DFT results

Q: What does r2SCAN meta-GGA give for ordered Mg0.25Cd0.5Hg0.25Te (I-4, tetragonal)?
A: The theoretical electronic band gap is 1.19 eV.

Task: estimate the HISS result for a (010)-oriented Ba2SrTaO6 surface (C2/m, monoclinic) (9.1 Å film).
Answer: theoretical electronic band gap 0.00 eV

Task: estimate the HSE06 hybrid DFT result for a (001)-oriented Tl2RuCl2Br4 surface (C2/m, monoclinic) (11.7 Å film).
Answer: theoretical electronic band gap 1.23 eV

Task: estimate the HSE06+D3(BJ) result for a nanosheet of AsP (P21/m, monoclinic) (2 layers).
Answer: theoretical electronic band gap 1.71 eV
When bulk P0.5As0.5 (alloy, Cmce) is measured, the band gap is 0.26 eV (absorption edge from polarised infrared reflection).

Q: What does HSE12s give for the (100) surface of Na2Fe2OSe2 (I4/mmm) (8.0 Å film) (remark: doubtful)?
A: The theoretical electronic band gap is 1.36 eV.

Q: What does HISS give for a sheet of GaSF (P3m1) (4 layers)?
A: The theoretical electronic band gap is 0.00 eV.

Task: estimate the HSE12s result for a (11-20)-oriented Pd2TeSe6 surface (P-31m, trigonal) (10.1 Å film).
Answer: theoretical electronic band gap 0.62 eV

Task: estimate the WC result for a (11-20)-oriented CsSnSb surface (P63mc, hexagonal) (9.0 Å film).
Answer: theoretical electronic band gap 0.59 eV

Q: What does rev-vdW-DF2 give for a (010)-oriented CaRhBi surface (Pnma, orthorhombic) (9.3 Å film)?
A: The theoretical electronic band gap is 0.00 eV.

Task: estimate the HISS result for ScTeI (Pmmn, orthorhombic).
Answer: theoretical electronic band gap 1.81 eV

Task: estimate the r2SCAN meta-GGA result for CuZnHgBSe4 (C2).
Answer: theoretical electronic band gap 0.52 eV

Q: What does HSE06 hybrid DFT give for V6Mo (C2/m, monoclinic)?
A: The theoretical electronic band gap is 0.00 eV.

Task: estimate the HSE06 hybrid DFT result for the (010) surface of CsPdBr3 (C2/m) (21.4 Å film).
Answer: theoretical electronic band gap 2.75 eV

Q: What does DFT-LDA give for Co10Ni3Pt3 (Imm2, orthorhombic)?
A: The theoretical electronic band gap is 0.00 eV.

Q: What does HSE06 hybrid DFT give for a (010)-oriented CdHg2Te3 surface (Cc, monoclinic) (20.7 Å film)?
A: The theoretical electronic band gap is 0.92 eV.

Q: What does HSE03 give for Ca2OPo (P4/nmm, tetragonal)?
A: The theoretical electronic band gap is 2.35 eV.